First-principles data

compound  space group  functional  V/N [Å³ per atom]  experimental value
triclinic MgGaAlSe3Te  P1  PBEsol+D3(BJ)  25.8  -
Hf5NbPd4Al6  Amm2  PET-OMAD-S (machine-learned potential)  17.7  -
hexagonal ordered Ba0.25Sr0.75S  P63/mmc  HSE  28.8  -
CaMgW2O8  I-4  SOGGA  11.7  -
tetragonal Nb3WRh4Ni8  I4/mmm  MACE-MPA-0 (machine-learned potential)  13.2  -
trigonal SrCa2Te3  P-3m1  GGA-PBEsol  32.7  -
hexagonal ZrRhGa  P-62m  PET-OMat-S (machine-learned potential)  17.2  -
trigonal Sc2Zr3N4  P-3m1  MACE-MPA-0 (machine-learned potential)  13.1  -
Cd5STe4  I-4m2  GGA-PBEsol  32.1  -
La3Pd2Ge2  Immm  GGA-PBEsol  24.4  -
tetragonal CsAuI3  I4/mmm  r²SCAN  42.8  volume 41.49 Å³/atom (297 K, diffraction)
Co2Pt3NiCuAu  P-1  EAM (force field)  13.1  -
CaMgGa2Al  I-4m2  PET-OMat-S (machine-learned potential)  21.3  -
Co2Ge3O8  C2/m  HSE  10.4  -
triclinic ordered Na0.75Li0.25H3Si2O6  P1  r²SCAN  10.6  -
Lu2TlF7  Cmmm  r²SCAN  16.3  -